Simulation summary

## KCoNiIn9 [P-6m2], (10-10)-plane biaxial strain: +2.4%
GGA-PBEsol results
volume: 24 Å³ per atom

## ordered Ba0.75Sr0.25Si2 [Cmmm], (001) biaxial strain, ε_∥ = +1.6%, ε_⊥ = 0
GGA-PBEsol results
mean distance to the nearest neighbour: 2.724 Å
shortest distance from Sr to its first shell of neighbours: 3.371 Å
longest distance from Sr to its first shell of neighbours: 3.477 Å

## BaSrZr2O6 [Amm2], +2.25% shear strain between [100] and [010]
HSE06@PBE results
calculated band gap: 5.1 eV

## zinc-blende Si0.5Ge0.5
LDA results
energy of formation: 0.0 eV per atom

## TiMo [Pm-3m]
r²SCAN results
volume: 16 Å³ per atom

## manganese telluride (MnTe) [P63/mmc], (0001)-plane biaxial strain: -1%
GGA-PBEsol results
mean Fermi velocity: 3.209 10⁵ m/s
largest spin moment on one atom: 3.531 μB
energy relative to the unstrained cell: 1.299 meV/atom
mean in-plane stress, positive in tension: -0.725 GPa
expt.: MnTe (P63/mmc): ordered moment 4.62 μB (for Mn, at 2 K, by neutron diffraction, on a single crystal)

## ordered Cd0.5Zn0.5S0.75Se0.25 [P3m1], lattice fixed to that of Mg2Zn2S3Se
r²SCAN results
lowest optical phonon at the zone centre (negative if imaginary): 28.26 cm⁻¹

## Se [P3121], +3% biaxial strain in the (0001) plane
PBE+D3(BJ) results
strain normal to the (0001) plane: -1.509 %

## ZrPCl [P3m1], -0.8% biaxial strain in the (0001) plane
HSE06@PBE results
calculated band gap: 2.5 eV

## MoReSe3S, sheet, uniaxial Δa/a_0 = +2.4%, with a the shortest lattice vector
GGA-PBE results
density of states within about 0.2 eV of the Fermi level: 0.542 states/eV per atom

## SnGeSi4 [P3m1], +1.5% uniaxial deformation along [1-100], cell otherwise fixed
HSE results
calculated smallest direct gap: 0.722 eV

## CaGaGeH [P3m1], (0001) biaxial strain, ε_∥ = +2%, ε_⊥ = 0
GGA-PBE results
lowest optical phonon at the zone centre (negative if imaginary): 122.7 cm⁻¹